First-principles data

Compound  Space group  System  Theory  Remark  Result  experimental value
AgMgPS₂O₂  C2, #5  -  LAK  -  hole mass (harmonic mean over directions) 1.109 m_e  -
AlPSe  P2₁/m, #11  -  rev-vdW-DF2  -  hole mass (harmonic mean over directions) 0.759 m_e; shear modulus (Hill average) 11.33 GPa; Young's modulus (Hill average) 29.03 GPa; Poisson's ratio (Hill average) 0.281  -
Li₂ZnGeSe₄  I4̄2m, #121  lattice parameters set to Li₂ZnGeS₄ values  r²SCAN  doubtful  hole mass (harmonic mean over directions) 0.437 m_e  -
Na₂AgAsSeS₃  Cm, #8  -  GGA-PBEsol  doubtful  hole mass (harmonic mean over directions) 1.329 m_e  -
K₅AuAs₂ (potassium gold arsenide)  R3̄m, #166  -  r²SCAN  doubtful  hole mass (harmonic mean over directions) 2.814 m_e  -
C₈H₂₂N₂O₂₀  P1̄, #2  pressure: 3 GPa  rVV10  doubtful  hole mass (harmonic mean over directions) 2.654 m_e  -
InGaAl₄Se₆ (indium gallium aluminum selenide)  Cm, #8  +1.12% [010]/[001] shear strain  BLYP+D3  -  hole mass (harmonic mean over directions) 1.300 m_e  -
VPO5  P42/mbc  -1% uniaxial strain along [001]  GGA-PBEsol  -  hole mass (harmonic mean over directions) 3.688 m_e; energy relative to the unstrained cell 0.673 meV/atom; uniaxial stress, positive in tension -1.632 GPa  -
NaLaTi₂O₆ (sodium lanthanum titanium oxide)  P4/mmm, #123  (100) in-plane biaxial strain of -1%  GGA-PBEsol  doubtful  hole mass (harmonic mean over directions) 1.211 m_e  -
CdSnZn₂Te₄ (cadmium tin zinc telluride)  I4̄, #82  -  AM05  -  hole mass (harmonic mean over directions) 0.505 m_e  -
BaSrPb₄O₆ (barium strontium lead oxide)  Amm2, #38  lattice parameters set to BaSrSn₄O₆ values  GGA-PBEsol  -  hole mass (harmonic mean over directions) 0.503 m_e  -
GaBr2  C2/m  -  r2SCAN+rVV10  -  hole mass (harmonic mean over directions) 0.997 m_e; median energy of the optical transitions 7.060 eV  -
SbAs₃Te₆  P2₁/m, #11  -  r²SCAN  -  hole mass (harmonic mean over directions) 0.339 m_e  -
C₃H₆CrN₂O₆  P2₁/m, #11  -  r²SCAN  doubtful  hole mass (harmonic mean over directions) 5.341 m_e  -
2H-Si  -  +0.75% [0001]/[11̄00] shear strain  r²SCAN  -  hole mass (harmonic mean over directions) 0.262 m_e; energy relative to the unstrained cell 0.190 meV/atom; shear stress 0.402 GPa  unstrained Si (Fd-3m): hole mass 0.49 m_e (300 K)
ZrSi5N8  I-4  -  vdW-DF3-opt2  doubtful  hole mass (harmonic mean over directions) 1.627 m_e  -
NaCaHfNbO₆  F4̄3m, #216  -  GGA-PBEsol  doubtful  hole mass (harmonic mean over directions) 1.469 m_e  -
C₄H₁₀N₂O₂  Pnma, #62  (100) in-plane biaxial strain of +1.6%  PBEsol+D3  -  hole mass (harmonic mean over directions) 3.247 m_e  -
C₂₀H₁₀N₂  P1̄, #2  pressure: 6 GPa  PBEsol+D3  -  hole mass (harmonic mean over directions) 2.173 m_e  -
KInP₂S₇  C2, #5  pressure: 2 GPa  LDA  -  hole mass (harmonic mean over directions) 0.960 m_e  -
K2ScAlF4Cl4  I4/mmm  -  SG4  -  hole mass (harmonic mean over directions) 1.642 m_e  -
AgGaSe₂O₈  C2/m, #12  uniaxial strain ∥ [001]: +2.4%  r²SCAN  doubtful  hole mass (harmonic mean over directions) 4.322 m_e  -
HfSnO₄ (hafnium tin oxide)  Pm, #6  -  GGA-PBEsol  doubtful: the cells may differ in a second way, such as a distortion that only some of them made, so their differences needn't come from the stated change  hole mass (harmonic mean over directions) 1.441 m_e; shear modulus (Hill average) 36.99 GPa; Young's modulus (Hill average) 102.2 GPa  -
chalcopyrite MgSiP₂  -  uniaxial strain ∥ [100]: +1%  PBEsol+D3(BJ)  -  hole mass (harmonic mean over directions) 0.341 m_e; median energy of the optical transitions 4.418 eV; energy relative to the unstrained cell 0.406 meV/atom; uniaxial stress, positive in tension 0.677 GPa  -
Rb3NbO4  I-42m  -  mBJ  -  hole mass (harmonic mean over directions) 5.385 m_e  -
Hf₂PdS₆ (hafnium palladium sulfide)  P1̄, #2  -  rev-vdW-DF2  doubtful: two programs disagree under rev-vdW-DF2  hole mass (harmonic mean over directions) 1.075 m_e  -
Y₂MoO₆ (yttrium molybdenum oxide)  Ccce, #68  -  GGA-PBEsol  doubtful  hole mass (harmonic mean over directions) 1.553 m_e  -
LiReO4  I41cd  -  r²SCAN  doubtful  hole mass (harmonic mean over directions) 5.607 m_e  -
layered LiCrO₂  R3̄m, #166  uniaxial strain ∥ [0001]: +0.8%  r²SCAN  not the ground state  hole mass (harmonic mean over directions) 3.534 m_e; largest spin moment on one atom 2.871 μB; energy relative to the unstrained cell 0.242 meV/atom; uniaxial stress, positive in tension 1.535 GPa  unstrained LiCrO2 (R-3m): ordered moment 2.68 μB (for Cr, give or take 0.13)
TiSi₃O₈  P2/m, #10  (001) in-plane biaxial strain of +1.5%  r²SCAN  -  hole mass (harmonic mean over directions) 1.506 m_e; mean in-plane stress, positive in tension 7.675 GPa  -
SiCl₄  I4̄3m, #217  pressure: 0.5 GPa  TASK  -  hole mass (harmonic mean over directions) 2.439 m_e; median energy of the optical transitions 12.80 eV  -
SnGeO₄  Cm, #8  -  r²SCAN  doubtful: two programs disagree under PBEsol  hole mass (harmonic mean over directions) 8.456 m_e  -